Simulation summary

## cubic perovskite SrTiO3
PW91 results
shear modulus (VRH average): 109.6 GPa
Young's modulus E in the Hill approximation: 271.2 GPa
elastic tensor component C11: 317.4 GPa
elastic tensor component C12: 99.05 GPa
elastic tensor component C44: 109.9 GPa
observed: shear modulus = 117 GPa (perovskite, isotropic aggregate), Young's modulus = 267 GPa, C11 = 315.6 GPa (cubic, single crystal, 298 K), C12 = 102 GPa (cubic perovskite, single crystal, 300 K, resonant ultrasound spectroscopy), C44 = 123.6 GPa (single crystal, 293 K, ultrasonic)

## CaSnTi2O6 in Amm2
MACE-MPA-0 (machine-learned potential) results
incompressibility: 77 GPa

## SnCl4 in P2/c, +2.4% biaxial strain in the (001) plane
r²SCAN+D3(BJ) results
strain energy E_s: 1.296 meV per atom
mean biaxial stress (tension positive): 0.472 GPa

## SnSi5 in Imm2, at 1.5 GPa
BLYP results
average electron effective mass: 0.28 mₑ

## CdNSe3 in C2/m
PBE+D3(BJ) results
theoretical energy gap: 0.00 eV

## cubic BaSi2
rVV10 results
remark: doubtful: so small a gap may close between the k-points
theoretical energy gap: 0.05 eV
observed: BaSi2 (orthorhombic BaSi2 type, Pnma): band gap = 1.3 eV (300 K, indirect)

## α-Sn in Fd-3m
r2SCAN results
electronic DOS in a window of about ±0.2 eV centered on the Fermi energy: 0.030 states/eV per atom
shear modulus (VRH average): 25.34 GPa
Young's modulus E in the Hill approximation: 63.54 GPa
elastic tensor component C11: 66.86 GPa
elastic tensor component C12: 31.13 GPa
elastic tensor component C44: 32.02 GPa
observed: C11 = 69 GPa (cubic, single crystal), C12 = 29.3 GPa (gray tin, 300 K), C44 = 36.2 GPa (semiconducting form); Sn (I41/amd): Young's modulus = 44.3 GPa (298 K, commercially pure); Sn (β (tetragonal), I41/amd): shear modulus = 20.6 GPa

## VCoSi in F-43m, -1% biaxial strain in the (001) plane
PBEsol results
remark: without LO-TO splitting
ω_max(Γ): 384 1/cm

## K2NiZnF6 in P4/mmm
PBE+U results
V/N: 13.8 A^3/atom

## RbOs2S6 in Fd-3m
PBEsol results
remark: doubtful: it includes the strain energy of another functional's geometry
formation enthalpy: -0.12 eV/atom

## Pt3TeSSe4 in Cm, at 2 GPa
rev-vdW-DF2 results
electronic DOS in a window of about ±0.2 eV centered on the Fermi energy: 0.242 states/eV per atom

## Pb2SSe in R-3m, +0.5% biaxial strain in the (0001) plane
r2SCAN results
lowest ω_opt(Γ) (< 0 if imaginary): 27.05 1/cm

## Li8VO6 in R-3, +2.25% biaxial strain in the (0001) plane, other dimensions held
PBE results
theoretical energy gap: 0.00 eV

## W3Al in Immm
PBE results
V/N: 15.8 A^3/atom

## pyrochlore Lu2Zr2O7 in Fd-3m
PBEsol results
harmonic average of the effective mass of holes over crystal directions: 1.221 mₑ
shear modulus (VRH average): 92.00 GPa
Young's modulus E in the Hill approximation: 235.6 GPa
elastic tensor component C11: 321.5 GPa
elastic tensor component C12: 107.1 GPa

## fergusonite LuTaO4 in C2/c, -1.5% biaxial strain in the (010) plane, other dimensions held
PBE results
mean nearest-neighbor separation: 1.957 Å
min. Lu–1NN distance: 2.216 Å
longest Lu bond length in the first coordination shell: 2.413 Å

## Ti3CN2 in Immm, -1.2% biaxial strain in the (010) plane
PBEsol results
V/N: 9.3 A^3/atom

## hexagonal close-packed Ir, +1.5% biaxial strain in the (11-20) plane
PBEsol results
electronic DOS in a window of about ±0.2 eV centered on the Fermi energy: 1.254 states/eV per atom

## Li6MnCl8 in Fm-3m
MACE-MPA-0 (machine-learned potential) results
formation enthalpy: -1.78 eV/atom

## Ca2As in Fm-3m
PBE+D3(BJ) results
electronic DOS in a window of about ±0.2 eV centered on the Fermi energy: 0.446 states/eV per atom
average Fermi velocity: 4.926 10⁵ m/s

## VReSe2S2, two-dimensional crystal, +0.5% uniaxial strain in its plane, at right angles to a shortest lattice vector
PBE results
strain energy E_s: 0.208 meV per atom
uniaxial membrane stress (negative in compression): 0.537 N/m

## Ga3As2P in I-4m2
PBEsol+D3 results
formation enthalpy: -0.33 eV/atom

## Na3InF6 in Fm-3m
SCAN results
average electron effective mass: 0.58 mₑ

## CdZnTe2 in P3m1, +1.5% biaxial strain in the (0001) plane
PBE+D3(BJ) results
V/N: 31.7 A^3/atom

## NaLaTi2O6 in Amm2
HSE06 results
theoretical energy gap: 3.60 eV

## alabandite (MnS)
r2SCAN results
remark: not the ground state
incompressibility: 78 GPa
observed: bulk modulus = 81 GPa (alabandite, isothermal, static compression)

## ScSiGeNbO8 in I-4m2
r2SCAN results
theoretical energy gap: 3.51 eV

## CoSnO3 in R-3
PBE results
net magnetization: 0.00 μB per atom

## Fe2Ni5 in R-3m
EAM (force field) results
incompressibility: 186 GPa

## ThRu2 in Fd-3m
LDA results
formation enthalpy: -0.27 eV/atom
observed: formation enthalpy = -86.69 kJ/mol (high-temperature direct synthesis calorimetry)

## NaNO3 in R3m
r2SCAN results
V/N: 11.8 A^3/atom
observed: NaNO3 (R-3c): volume = 12.28 Å³/atom (diffraction)

## Ga3V3N8 in P-6, +1% biaxial strain in the (0001) plane
PBEsol results
V/N: 13.0 A^3/atom